* Rh2MoW (Pmmm): r²SCAN average volume per atom 14.6 Å³/atom
* Sn2GeSi (P3m1), -0.75% biaxial strain parallel to (11-20): mBEEF average volume per atom 27.6 Å³/atom
* RuB (P-6m2), +2% biaxial strain in the (10-10) plane: SCAN average volume per atom 10.2 Å³/atom
* ZrHfBa2P4 (P2/m): HSE average volume per atom 24.6 Å³/atom
* GaNbTaB (Cm): r2SCAN+D3(BJ) average volume per atom 14.8 Å³/atom
* GaAgCdSe2S (P1): GGA-PBEsol average volume per atom 24.4 Å³/atom
* TiCaO3 (Imma): HSE average volume per atom 11.1 Å³/atom; vs expt.: TiCaO3 (Pnma): volume 11.18 Å³/atom (diffraction)
* CuRuHf2 (Fm-3m), ε_[110] = -0.8%, uniaxial: r²SCAN average volume per atom 16.9 Å³/atom
* CdCu2GeSe3Te (Cm), ε_[010] = +1%, uniaxial: GGA-PBEsol average volume per atom 24.0 Å³/atom
* AuScSr2O6 (Fm-3m): Hartree-Fock average volume per atom 13.0 Å³/atom
* La2Ba2O5 (C2/m): MACE-MPA-0 (machine-learned potential) average volume per atom 20.1 Å³/atom
* halite (NaCl): GGA-PBEsol average volume per atom 22.0 Å³/atom; vs expt.: volume 22.19 Å³/atom (diffraction)